First-principles data

* MnZn3 [P4/mmm]: LDA cell volume per atom 12.6 A^3/atom [measured: MnZn3 (Pm-3m): volume 14.38 Å³/atom (diffraction)]
* ZrVSi2 [Pmmm]: PBE cell volume per atom 15.6 A^3/atom
* LuCuSSe [I41md]: PET-MAD-S 1.6 (machine-learned potential) cell volume per atom 20.1 A^3/atom
* BaCu2Se2 [I4/mmm]: PBE cell volume per atom 21.9 A^3/atom [measured: volume 21.52 Å³/atom (diffraction)]
* cubic niobium carbide, biaxially strained by +1.5% in the (001) plane: MEAM (force field) cell volume per atom 12.1 A^3/atom [measured: unstrained NbC (Fm-3m): volume 11.16 Å³/atom (diffraction)]
* TiWGe [P-62m]: PBEsol cell volume per atom 15.5 A^3/atom
* ordered In0.75Ga0.25 [Cmmm], at 1 gigapascals: PET-OMat-S (machine-learned potential) cell volume per atom 24.8 A^3/atom
* Ti4V3N7 [C2/m], uniaxially strained by -1% along [100]: PBEsol cell volume per atom 8.9 A^3/atom